Computed values

Crystal	Symmetry	Case	expt.	Method	Remark	Result
diamond-structure elemental lead	No. 227	-	Pb (Fm-3m): volume = 30.32 Å³/atom (diffraction)	rev-vdW-DF2	-	cell volume per atom 43.0 Å3/atom
β-H₂NiO₂	-	+1.5% biaxial (0001) strain at constant perpendicular cell length	-	r2SCAN+rVV10	-	net magnetization 0.40 Bohr magnetons per atom
ZrSiC₂	No. 186	+2.4% biaxial (0001) strain at constant perpendicular cell length	-	HSEsol	-	calculated VBM–CBM gap 1.60 eV
TaLi₇O₆	No. 146	+0.75% [1-100] uniaxial strain	-	DFT (PBE)	doubtful	electron effective mass 2.48 m_0
Cs2FCl	R-3m	-	-	revPBE+D3(BJ)	doubtful	directionally averaged hole effective mass (harmonic mean) 2.885 m_0
CoBrCl	-	atomically thin sheet, in-plane εxx = εyy = +1%	-	DFT (PBEsol)	-	electron work function 5.88 eV
Ga₂ScBP₄	No. 6	-	-	DFT (PBEsol)	-	directionally averaged hole effective mass (harmonic mean) 0.649 m_0
cubic strontium titanium trioxide	-	-	-	r2SCAN+rVV10	doubtful	directionally averaged hole effective mass (harmonic mean) 1.145 m_0
diindium trioxide (In₂O₃)	No. 12	-	-	DFT (PBE)	-	min. optical phonon freq. at Γ (imag. as negative) 60.76 cm-1
ordered WS₁.₅Se₀.₅	No. 156	-	-	optB88-vdW	-	cell volume per atom 19.2 Å3/atom
Al₂InBN₄	No. 8	-	-	PET-MAD-S 1.6+D3(BJ) (machine-learned potential)	-	ΔEf -0.65 eV/atom
orthorhombic tridymite (SiO2)	C2221	-1.5% uniaxial strain along [010]	unstrained SiO2 (C2221): volume = 15.08 Å³/atom (diffraction)	DFT (PBEsol)	-	cell volume per atom 15.3 Å3/atom